Simulation summary

AuIn2Sn in P-6m2, on the lattice of AuAg2Sn; GGA-PBE; mean density of states in a window of roughly ±0.2 eV centred on EF: 0.361 states/eV per atom
hcp zinc in P6_3/mmc, no. 194; GGA-PBEsol; incompressibility: 81 GPa [measured: bulk modulus 68.3 GPa (single crystal, 295 K)]
Sr5Pb3 in I4/mmm, no. 139; r²SCAN; volume: 37 Å3/atom
AlIrAgCu in P3m1, no. 156, lattice fixed to that of RuIrAgCu; r²SCAN; theoretical band gap: 0.0 eV